First-principles data

GeSi2 (P-3m1); rSCAN; mean electron effective mass 0.28 m_e
Mg3Zn5O8 (Cm); mBJ; mean electron effective mass 0.39 m_e
CdZnTe2 (P-4m2), +0.8% uniaxial strain along [001]; PBEsol; mean electron effective mass 0.07 m_e
magnesia (MgO) (Fm-3m), uniaxially strained by +1.5% along [110]; GLLB-SC; mean electron effective mass 0.40 m_e
Ca2ZrTiO6 (P4/mmm); PBEsol (remark: doubtful); mean electron effective mass 0.65 m_e
CuZn2GaS4 (I-42m), +1% uniaxial strain along [001]; PBE+rVV10L; mean electron effective mass 0.16 m_e
ordered PbS0.75Te0.25 (Cm); PBE (remark: doubtful); mean electron effective mass 0.44 m_e
zinc-blende copper iodide; AM05; mean electron effective mass 0.15 m_e; vs lab value: electron mass = 0.3 m_e (quoted handbook value)
Ga3AlO6 (R3), on the lattice of In3AlO6; PBE; mean electron effective mass 0.20 m_e
BaSrPbZrO6 (F-43m); PBE; mean electron effective mass 0.36 m_e
InGa3Se2S2 (P3m1), under uniaxial strain of +2% in the [11-20] direction, other dimensions fixed; PBE+D3(BJ); mean electron effective mass 0.13 m_e
bismuth tribromide (BiBr3) (P6322), -4.5% (0001) biaxial strain, out-of-plane dimension fixed; GLLB-SC; mean electron effective mass 0.57 m_e
LaLuSi2O7 (C2); vdW-DF-cx; mean electron effective mass 0.53 m_e
CsNbO3 (P4mm); r2SCAN (remark: doubtful); mean electron effective mass 0.54 m_e
WAs2O7 (P21/c), +2.4% biaxial strain in the (010) plane, other dimensions held; PBE; mean electron effective mass 1.02 m_e
La2Lu2N3F3 (Pm); r2SCAN; mean electron effective mass 0.78 m_e
ordered WSe1.5S0.5, nanosheet; PBEsol (remark: doubtful); mean electron effective mass 0.45 m_e
Pb2AlNbO6 (Amm2); PBE (remark: doubtful); mean electron effective mass 0.84 m_e
ordered Ga0.8Al0.2P (Imm2), -1.5% (010) biaxial strain, out-of-plane dimension fixed; PBE; mean electron effective mass 0.39 m_e
ordered CdSe0.5S0.5 (P-4m2), uniaxially strained by -1% along [100]; PBE+D3(BJ); mean electron effective mass 0.09 m_e
CdSn3O4, nanosheet, uniaxial ΔL/L_0 = +2% along the in-plane direction orthogonal to a shortest lattice vector; LDA (remark: doubtful); mean electron effective mass 2.16 m_e
PbTi2SiO8 (P3m1), at 2 GPa; LDA; mean electron effective mass 0.75 m_e
La3Y3TaNbO14 (P1); PBEsol (remark: doubtful); mean electron effective mass 1.60 m_e
Li2BiCl5 (I4/m); AM05 (remark: doubtful); mean electron effective mass 0.31 m_e
MgZn4O5 (I-4), -1% biaxial strain in the (001) plane; PBEsol; mean electron effective mass 0.19 m_e
m-hafnia; r2SCAN; mean electron effective mass 1.51 m_e
Hf2Zr2SnS10 (P-3m1), +1.5% biaxial strain in the (0001) plane; r2SCAN+rVV10; mean electron effective mass 0.66 m_e
GaAl5As6 (Pmm2), -1.5% (001) biaxial strain; PBE; mean electron effective mass 0.34 m_e
Rb2PtC2 (P-3m1); r2SCAN; mean electron effective mass 0.30 m_e
In2GaAl3P6 (P-4m2), -3% biaxial strain in the (110) plane, other dimensions held; PBE (remark: doubtful); mean electron effective mass 0.34 m_e
BaPbZr2O6 (I4mm), +0.8% (001) biaxial strain; PBEsol; mean electron effective mass 0.58 m_e
ordered Hf0.75Zr0.25O2 (Pmm2), -1.2% (100) biaxial strain; PBE; mean electron effective mass 0.88 m_e